Computed values

Formula  Symmetry  System  experiment  Method  Remark  Result
trigonal As2 Ga2 In1 P1  P3m1  -  -  PET-MAD-S 1.6 (machine-learned potential)  -  mean atomic volume 23.8 A^3/atom
tetragonal C1 La3 Sn1  I4mm  -  -  DFT-LDA  -  calculated electronic band gap 0.00 eV
cubic O8 Si1 Sr6  Fm3̄m  -  -  DFT (PBEsol)  -  harmonic average of the effective mass of holes over crystal directions 1.243 m₀; Voigt–Reuss–Hill shear modulus 61.13 GPa; Young's modulus (Voigt–Reuss–Hill average) 152.4 GPa; elastic constant C11 190.3 GPa; elastic constant C12 55.09 GPa
rhombohedral O2 Si1 V1  R3̄m  -  -  r2SCAN+rVV10  -  density of electronic states g(E) within roughly 0.2 eV on either side of the Fermi level 0.606 states/eV per atom; average v_F 3.928 10⁵ m/s
Mg2Ge3O8  C2/m  -  -  OFR2  -  calculated electronic band gap 3.40 eV
monoclinic S3 Sc4 Se1 Te3  C2  -  -  r2SCAN meta-GGA  -  harmonic average of the effective mass of holes over crystal directions 0.458 m₀
trigonal Al3 As1 P2  P3m1  +1.5% axial strain in the [11̄00] direction  -  DFT (PBEsol)  -  mean atomic volume 21.4 A^3/atom
TaMoAuPt  Pmmm  -  -  DFT (PBEsol)  -  mean atomic volume 15.8 A^3/atom
monoclinic Pb7 Sn3  C2/m  -  -  DFT (PBEsol)  -  avg. NN distance at the Pb site (12 neighbors) 3.452 Å
cadmium germanium phosphide chalcopyrite  -  -1.5% axial strain in the [001] direction  unstrained CdGeP2 (I-42d): volume 22.15 Å³/atom (diffraction)  PET-OMat-S (machine-learned potential)  -  mean atomic volume 23.0 A^3/atom
GeSiCSn  Cc  at 2.5 GPa  -  DFT (PBEsol)  without LO-TO splitting  maximum zone-center phonon frequency (no LO-TO splitting) 768 cm^-1
tetragonal Ca1 Cu1 Sn1  P4/nmm  -  -  HSE06 hybrid DFT  -  density of electronic states g(E) within roughly 0.2 eV on either side of the Fermi level 0.436 states/eV per atom